Simulation summary

formula & space group & case & observed & method & remark & result \\
\hline
K2NiF4-type SnBa$_2$O$_4$ & - & - & volume = 16.17 Å³/atom (diffraction) & PET-OMAD-S (machine-learned potential) & - & volume 16.3 Å3/atom \\
HfZn$_2$O$_4$ & C2/m, monoclinic & -0.5% biaxial strain in the (010) plane & - & MACE-MPA-0+D3(BJ) (machine-learned potential) & - & volume 12.7 Å3/atom \\
BeCdSSe & Pmn2$_1$, orthorhombic & - & - & HSE & - & calculated band gap 3.00 eV \\
In2Al5P3Bi4 & R3m & - & - & GGA-PBEsol & - & B$_0$ 51 GPa \\
Cu$_2$Mo & P6/mmm, hexagonal & - & - & rSCAN & - & ΔE$_f$ 0.27 eV per atom \\
BaCa2O3 & Immm & - & - & r²SCAN & - & ΔE$_f$ -2.99 eV per atom \\
hexagonal SnPt & - & +1.6% biaxial strain in the (11-20) plane, other dimensions held & - & HSE & - & DOS within ~0.2 eV of E$_F$ 0.313 states/eV per atom; mean magnitude of the group velocity on the Fermi surface 12.18 10⁵ m/s; total energy per atom referenced to zero strain 10.37 meV atom⁻¹; direction-averaged in-plane stress σ$_{ip}$ (positive for tension) 4.978 GPa \\
Co$_2$CaBP & I4mm, tetragonal & - & - & MS-B86bl & - & calculated band gap 0.00 eV \\
ordered CuIn$_{0.5}$Ga$_{0.5}$Se$_2$ & I-4, tetragonal & -1% uniaxial strain along [110] & - & GGA-PBEsol & - & total energy per atom referenced to zero strain 0.503 meV atom⁻¹; stress along the uniaxial loading direction (positive for tension) -0.718 GPa \\
MoSnS$_3$Te & P3m1, trigonal & - & - & HSE06+D3(BJ) & - & ΔE$_f$ -0.47 eV per atom \\
In$_2$Ga$_2$P$_3$Bi & Cmm2, orthorhombic & - & - & DFT-LDA & - & volume 24.7 Å3/atom \\
LiNb3O8 & Cm & at 4 GPa & - & GGA-PBEsol & - & wavenumber of the lowest-lying optical phonon at the Brillouin zone centre (negative if imaginary) 71.37 cm-1; mean electronic dielectric constant ε$_∞$ 4.959; orientationally averaged refractive index in the long-wavelength limit 2.227 \\
Ba3GeO & Imma & - & Ba3GeO (orthorhombic inverse perovskite, Pnma): band gap = 0.58 eV (ceramic, 300 K, diffuse reflectance) & DFT-LDA & - & calculated band gap 0.00 eV \\
ZnCuPtHf & F-43m, cubic & - & - & optB88-vdW & - & DOS within ~0.2 eV of E$_F$ 0.565 states/eV per atom; mean magnitude of the group velocity on the Fermi surface 4.883 10⁵ m/s \\
SnBa$_2$Te$_3$ & C2/m, monoclinic & - & - & GGA-PBEsol & - & calculated band gap 1.34 eV \\
CuCo$_4$Zr$_5$ & P4/mmm, tetragonal & - & - & GGA-PBEsol & - & wavenumber of the lowest-lying optical phonon at the Brillouin zone centre (negative if imaginary) 37.55 cm-1 \\
HfWTi2Si4 & Pm & - & - & GGA-PBEsol & - & Debye temperature from elastic wave velocities 476.0 K \\
ordered HfS$_{0.5}$Se$_{1.25}$Te$_{0.25}$ & P3m1, trigonal & - & - & BEEF-vdW & - & DOS within ~0.4 eV of E$_F$ 0.200 states/eV per atom \\
PdPt2Bi2 & R-3m & +2% biaxial strain in the (0001) plane, other dimensions held & - & r²SCAN & - & DOS within ~0.2 eV of E$_F$ 0.419 states/eV per atom; total energy per atom referenced to zero strain 13.50 meV atom⁻¹; direction-averaged in-plane stress σ$_{ip}$ (positive for tension) 4.770 GPa \\
B$_2$NP & P-4m2, tetragonal & - & - & vdW-DF2 & - & hole effective mass m$_h$* harmonically averaged over directions 0.376 m_0; VRH shear modulus G 189.3 GPa; VRH-averaged elastic modulus E 435.0 GPa; elastic stiffness constant C$_{11}$ 474.0 GPa; elastic stiffness constant C$_{12}$ 46.61 GPa \\
InMg$_2$SrGe & I4mm, tetragonal & - & - & GGA-PBEsol & - & bulk resistivity at room temperature 17.0 micro-ohm cm \\
ordered HfSn$_{0.5}$Si$_{0.5}$O$_4$ & I-4m2, tetragonal & - & - & WC & doubtful: it includes the strain energy of another functional's geometry & energy relative to the composition-weighted average of HfSiO$_4$ and HfSnO$_4$ in their I41/amd forms 31.81 meV atom⁻¹ \\
CaCu4Tl & F-43m & - & - & GGA-PBEsol & - & polycrystalline Poisson's ratio ν (Hill average) 0.309; longitudinal wave velocity of the polycrystalline aggregate 4.130 km s⁻¹; transverse sound velocity v$_t$ of the polycrystalline aggregate 2.172 km s⁻¹; Debye temperature from elastic wave velocities 290.7 K \\
InRbO$_2$ & R-3m, rhombohedral & +1.5% uniaxial strain along [0001] & - & r²SCAN & - & lattice parameter a 3.344 angstrom; cell length c 19.51 angstrom; density ρ 6.125 g/cc; mean NN distance 2.396 angstrom; shortest Rb–neighbor distance in the first coordination shell 2.865 angstrom; longest Rb bond length in the first coordination shell 2.865 angstrom \\
InCd$_2$KSe$_2$S$_2$ & Fmm2, orthorhombic & - & - & GGA-PBEsol & doubtful & mean electronic dielectric constant ε$_∞$ 6.222; orientationally averaged refractive index in the long-wavelength limit 2.494 \\
Hf2PtS6 & P-3m1 & - & - & MACE-MPA-0+D3(BJ) (machine-learned potential) & - & elastic stiffness constant C$_{44}$ 9.33 GPa; polycrystalline Poisson's ratio ν (Hill average) 0.256 \\
SrNa$_2$SbH & P4/mmm, tetragonal & - & - & DFT-LDA & - & ΔE$_f$ -0.71 eV per atom \\
ScK$_3$Cl$_6$ & R-3, rhombohedral & - & - & HSE & without LO-TO splitting & maximum zone-center phonon frequency (no LO-TO splitting) 282 cm-1 \\
RhNb$_3$ & Pm-3n, cubic & - & volume = 16.73 Å³/atom (diffraction) & DFT-LDA & - & volume 16.3 Å3/atom \\
PdRhMg$_4$ & P4/mmm, tetragonal & - & - & AM05 & doubtful: it includes the strain energy of another functional's geometry & ΔE$_f$ -0.41 eV per atom \\
Al$_2$GaPAs$_2$ & Imm2, orthorhombic & - & - & HSE & - & calculated minimum vertical band gap 2.464 eV \\
TaLaO$_4$ & I4$_1$/a, tetragonal & - & TaLaO4 (Cmc21): volume = 13.72 Å³/atom (diffraction) & GGA-PBEsol & - & volume 13.8 Å3/atom \\